Simulation summary

Compound	Symmetry	Case	Theory	Remark	Result	experiment
MgZnSiO$_4$	C2/m	-2% uniaxial strain along [010]	r2SCAN	doubtful	reciprocal of the direction-averaged inverse hole effective mass 3.160 mₑ	-
K$_5$AuAs$_2$	P6$_3$/mmc	-0.8% biaxial strain in the (10-10) plane	CHGNet 0.3.0 (machine-learned potential)	-	atomic volume 34.9 Å3/atom	unstrained K5AuAs2 (P63/mmc): volume = 34.15 Å³/atom (diffraction)
HfTiSi2	Pmc21	-3% uniaxial strain along [010]	PBEsol	-	electronic density of states near the Fermi level (within about 0.2 eV) 0.257 states/eV per atom; total energy per atom referenced to zero strain 13.34 meV atom⁻¹; uniaxial stress (+ tensile, − compressive) -8.860 GPa	-
K$_2$Br$_3$	R$\bar{3}$c	-	CHGNet 0.3.0 (machine-learned potential)	-	atomic volume 36.6 Å3/atom	-